formula & space group & theory & result & expt. \\
\hline
Ni5FeO4(BO3)2 & Pmc21 & HSE06 hybrid DFT & calculated Eg^dir 1.40 eV & - \\
BaLuIO6 & P312 & HSE06 hybrid DFT & calculated Eg^dir 4.18 eV; calculated SOC-corrected band gap 4.16 eV; calculated lowest direct energy gap with spin–orbit effects 4.16 eV & - \\
molybdenum trioxide & Pc & GW (G0W0@r²SCAN) & calculated Eg^dir 3.92 eV; Z(VBM) 0.72; quasiparticle residue at the bottom of the conduction band 0.77; calculated SOC-corrected band gap 3.75 eV; calculated lowest direct energy gap with spin–orbit effects 3.88 eV & MoO3 (orthorhombic alpha-MoO3, Pnma): smallest direct gap 3.2 eV (nanostructure, diffuse reflectance spectroscopy); MoO3 (orthorhombic, Pnma): band gap 3.03 eV (powder, UV-vis diffuse reflectance) \\
antimony trifluoride & Imm2 & HSE06 hybrid DFT & calculated Eg^dir 6.74 eV; calculated SOC-corrected band gap 6.53 eV; calculated lowest direct energy gap with spin–orbit effects 6.69 eV & SbF3 (Ama2): optical gap 4.3 eV (UV-vis-NIR absorption edge) \\
Sr2MgCrN4 & Pmmn & r2SCAN meta-GGA & calculated Eg^dir 1.23 eV & - \\
RbCr2PaO8 & C2/m & HSE06 hybrid DFT & calculated Eg^dir 2.35 eV; calculated SOC-corrected band gap 2.00 eV & - \\
C9H5NO3 & Pbcn & HSE06 hybrid DFT & calculated Eg^dir 2.61 eV; calculated SOC-corrected band gap 2.58 eV & - \\
RbGa(SeO3)(SeO4) & R-3m & HSE06 hybrid DFT & calculated Eg^dir 4.50 eV; calculated SOC-corrected band gap 4.46 eV & - \\
C12H10N10Zn & P-1 & HSE06 hybrid DFT & calculated Eg^dir 4.36 eV; calculated SOC-corrected band gap 4.32 eV & - \\
AcSAt & R-3m & r²SCAN+rVV10 & calculated Eg^dir 3.51 eV; calculated SOC-corrected band gap 2.60 eV; calculated lowest direct energy gap with spin–orbit effects 3.05 eV & - \\
CaMgPuN3 & P21/m & HSE06 hybrid DFT & calculated Eg^dir 0.75 eV & - \\
SrPuIrO6 & P-31c & r²SCAN+U & calculated Eg^dir 0.46 eV & - \\
KSbBrF3 & P-1 & HSE06 hybrid DFT & calculated Eg^dir 4.87 eV; calculated SOC-corrected band gap 4.61 eV; calculated lowest direct energy gap with spin–orbit effects 4.77 eV & - \\
FeInF6 & R-3 & GW (G0W0@r²SCAN) & calculated Eg^dir 6.28 eV; calculated SOC-corrected band gap 6.23 eV; Z(VBM) 0.76; quasiparticle residue at the bottom of the conduction band 0.70 & - \\
Cs2ReI2Cl4 & I4/mmm & HSE06 hybrid DFT & calculated Eg^dir 2.90 eV & - \\
C13H13Cl2NO & P21 & HSE06 hybrid DFT & calculated Eg^dir 4.78 eV; calculated SOC-corrected band gap 4.72 eV & - \\